Simulation summary

Within DFT-PBE, a sheet of BiSc3Se2Te3S is found to have a mixing enthalpy ΔH_mix with respect to BiSc₃Se₂Te₄ and BiSc₃Se₂S₄ in the same 2D structure of -15.88 meV/atom.
Within DFT-PBE, a neutral Te vacancy (V_Te) in HfSeTe in P3m1 (27-site supercell, all Δμ = 0 relative to the elemental phases) (remark: doubtful: it includes the strain energy of another functional's geometry) is found to have an energy of formation of 2.58 eV.
Within DFT-PBEsol, a neutral P vacancy (V_P) (site 4 of 5) in Ga₂Al₃P₅ in Cm (30-site supercell, all Δμ = 0 relative to the elemental phases) is found to have an energy of formation of 3.98 eV.
Within vdW-DF-C09, a nanosheet of GaS in R-3m (3-layer-thick film) is found to have an ionisation energy of 5.66 eV. When GaS (P63/mmc) is measured, the ionisation energy is 6.5 eV (ultraviolet photoemission in ultrahigh vacuum).
Within DFT-r2SCAN, the (010) face of YCN in C2/m (film thickness 5.6 Å) is found to have an average nearest-neighbor distance of 1.665 Å, a slab thickness between the outermost nuclei of 4.137 Å and a minimum nearest-neighbour distance of 1.253 Å.
HfS2 in I-42d was studied in DFT-r2SCAN, where its c equals 10.53 Å.
Within PET-OMAD-S+D3(BJ) (machine-learned potential), SiS2-type BeCl₂ is found to have a volume per atom of 20.7 Å3/atom. Experiment gives it a volume of 22.58 Å³/atom (diffraction).
Within DFT-PBEsol, TiSi₃C₄ in P3m1 is found to have a cell parameter a of 3.135 Å, a c of 10.31 Å, a D_calc of 3.408 g/cm3, an average nearest-neighbor distance of 1.901 Å and a minimum nearest-neighbour distance of 1.864 Å.
Within DFT (LDA), a nanosheet of 3R-MoSe₂ (4-layer-thick film) (remark: doubtful) is found to have an ionisation energy of 5.34 eV.
Mg₂TiGeO₆ in R3 was studied in rigid-ion Morse (force field), where its VRH shear modulus G equals 84.57 GPa, its E_VRH equals 218.6 GPa, its maximum zone-centre vibrational frequency of the computational cell equals 831.1 cm^-1, its ΔH_mix relative to MgTiO₃ (R-3) and MgGeO₃ (R-3) equals 3.219 meV/atom, its Poisson's ratio (Hill) equals 0.292 and its longitudinal sound velocity vl (polycrystalline) equals 8.189 km/s.
YScP₂O₈ in I-4m2 was studied in DFT-PBE (remark: doubtful: it includes the strain energy of another functional's geometry), where its ΔEf equals -2.93 eV per atom.
A nanosheet of trigonal FeGa₂S₄ (2-layer-thick film) was studied in DFT (LDA), where its density of states within about 0.2 eV of the Fermi energy equals 0.590 states/eV per atom, its spin polarization near EF equals -46.97 % and its largest local magnetic moment (spin contribution) equals 3.159 μ_B.
Within DFT-PBE, the (010) face of MgPbS₂ in Pmmn (film thickness 8.5 Å) is found to have an ionisation energy of 4.61 eV.
The (11-20) surface of alpha-LiAlO2 in R-3m (4.2 Å film) was studied in DFT-PBEsol, where its ionisation energy equals 5.26 eV.
A nanosheet of Bi₂Te₃ in R-3m (thickness 1 layer) was studied in PBE+D3(BJ), where its average nearest-neighbor distance equals 3.093 Å, its thickness excluding van der Waals radii equals 7.578 Å and its cell parameter a equals 4.347 Å.
A neutral C vacancy in Hf2CN in R-3m (28-atom cell, from the pure elements) was studied in DFT-PBEsol, where its energy of formation equals 1.99 eV.